## Li3NdBi2 (P-3m1)
r2SCAN+rVV10 results
volume per atom: 23 Å³ per atom
experimental value: volume = 23.26 Å³/atom (200 K, diffraction)

## hexagonal CaYNi2As2 (P63/mmc)
r2SCAN, from the optical spectrum results
ħω_p (Drude): 3.62 eV